We ran HISS on the calcium copper oxide CaCuO<sub>2</sub> (Cmmm, orthorhombic) (+1.5% biaxial strain parallel to (010)) (remark: doubtful) and found that its calculated E<sub>g</sub>^dir is 0.480 eV.
We ran GW (G₀W₀@PBEsol) on the magnesium cadmium zinc telluride Mg<sub>2</sub>CdZnTe<sub>4</sub> (Cm, monoclinic) and found that its calculated E<sub>g</sub>^dir is 2.321 eV.
We ran WC on Sn3GeSe4 (R3m) (+1% uniaxial strain along [0001], other dimensions held) (remark: doubtful: the gap is so narrow that the bands may be crossed or inverted) and found that its calculated E<sub>g</sub>^dir is 0.127 eV.
We ran HSE06@PBE on MgZn2O3 (I-4m2) (-1% biaxial strain in the (110) plane) and found that its calculated E<sub>g</sub>^dir is 3.235 eV. Experimentally, MgZn2O3 (alloy, P63mc) has a band gap of 3.99 eV (film, optical transmission).
We ran DFT-HSE06 on NiPbBr6 (R-3) and found that its calculated E<sub>g</sub>^dir is 1.119 eV and its hole effective mass m<sub>h</sub>* harmonically averaged over directions is 1.184 m_e.
We ran DD-r²SCANH on C29H23OP (Cc) (at 2 GPa) and found that its calculated E<sub>g</sub>^dir is 5.665 eV.
We ran DFT (LDA) on C<sub>4</sub>H<sub>5</sub>N<sub>3</sub>O<sub>2</sub> (P1, triclinic) and found that its calculated E<sub>g</sub>^dir is 2.300 eV.
We ran DFT-HSE06 on MgB4 (Pnma) (+2.4% biaxial strain in the (100) plane, other dimensions held) and found that its calculated E<sub>g</sub>^dir is 1.172 eV, its hole effective mass m<sub>h</sub>* harmonically averaged over directions is 0.319 m_e, its strain energy is 13.45 meV per atom and its direction-averaged in-plane stress σ<sub>ip</sub> (positive for tension) is 9.898 GPa.
We ran DFT-HSE06 on the zirconium titanium selenide Zr<sub>3</sub>TiSe<sub>8</sub> (Cmmm, orthorhombic) (-1.5% strain applied along the [010] axis) and found that its calculated E<sub>g</sub>^dir is 0.510 eV, its strain energy is 2.559 meV per atom and its uniaxial normal stress (compression negative) is -2.056 GPa.
When Hf<sub>2</sub>ZrS<sub>4</sub>Se<sub>2</sub> (P-3m1, trigonal) is calculated with r²SCAN+D3(BJ), the calculated E<sub>g</sub>^dir is 1.291 eV.
We ran r²SCANh on MgAl2O4 spinel (Fd-3m) (-0.5% biaxial strain in the (110) plane) and found that its calculated E<sub>g</sub>^dir is 7.145 eV.
We ran DFT-HSE06 on the strontium tantalum oxide SrTa<sub>2</sub>O<sub>6</sub> (P-31m, trigonal) (+2.4% biaxial strain parallel to (10-10)) and found that its calculated E<sub>g</sub>^dir is 6.008 eV, its strain energy is 7.684 meV per atom and its direction-averaged in-plane stress σ<sub>ip</sub> (positive for tension) is 3.645 GPa. In the lab, unstrained SrTa2O6 (orthorhombic, Pnma) shows a band gap of 4.4 eV.
When delafossite ScCuO2 (R-3m) is calculated with HSE03, the calculated E<sub>g</sub>^dir is 3.463 eV. In the lab, ScCuO2 (R-3m) shows an optical gap of 3.88 eV (3-layer polytype, powder, UV-vis absorption spectra).
We ran DFT-HSE06 on Cd<sub>3</sub>HfSe<sub>2</sub>Br<sub>6</sub> (P2<sub>1</sub>/c, monoclinic) (keeping the Hg<sub>3</sub>HfSe<sub>2</sub>Br<sub>6</sub> lattice) and found that its calculated E<sub>g</sub>^dir is 3.376 eV.
We ran DFT-HSE06 on LiCoSi2O6 (R3) and found that its calculated E<sub>g</sub>^dir is 5.051 eV.
When Na2I3Br (C2/m) is calculated with DD-RSH-CAM, the calculated E<sub>g</sub>^dir is 3.487 eV.
When C<sub>4</sub>H<sub>4</sub>N<sub>2</sub>O<sub>3</sub> (P-1, triclinic) is calculated with DD-r²SCANH, the calculated E<sub>g</sub>^dir is 5.485 eV.
When Cs2H2Te (C2/c) is calculated with DFT-PBEsol, the calculated E<sub>g</sub>^dir is 2.884 eV.
When tetragonal urea (CH<sub>4</sub>N<sub>2</sub>O) (at 1 GPa) is calculated with HSE06+D3, the calculated E<sub>g</sub>^dir is 6.778 eV and the hole effective mass m<sub>h</sub>* harmonically averaged over directions is 4.545 m_e. Experiment gives CH4N2O (P-421m) at ambient pressure an optical gap of 6.18 eV (optical data).
When GaAlBP<sub>3</sub> (Cm, monoclinic) is calculated with GW (G₀W₀@r²SCAN), the calculated E<sub>g</sub>^dir is 2.055 eV.
When the magnesium tantalum nitride Mg<sub>2</sub>TaN<sub>3</sub> (C2/c, monoclinic) (+1.5% uniaxial deformation along [010], cell otherwise fixed) is calculated with DD-RSH-CAM, the calculated E<sub>g</sub>^dir is 3.899 eV.
We ran DFT-HSE06 on the cadmium arsenide CdAs<sub>2</sub> (I4<sub>1</sub>22, tetragonal) (under biaxial strain of +1.6% in the (100) plane, other dimensions fixed) and found that its calculated E<sub>g</sub>^dir is 1.449 eV, its strain energy is 3.635 meV per atom and its direction-averaged in-plane stress σ<sub>ip</sub> (positive for tension) is 1.523 GPa.
When NaCaScF6 (P3) is calculated with DFT-r2SCAN, the calculated E<sub>g</sub>^dir is 7.050 eV.
We ran DFT-PBEsol on lithium thallium titanium fluoride (LiTlTiF6) (No. 149) ((0001) in-plane biaxial strain of +1.5%) and found that its calculated E<sub>g</sub>^dir is 3.412 eV.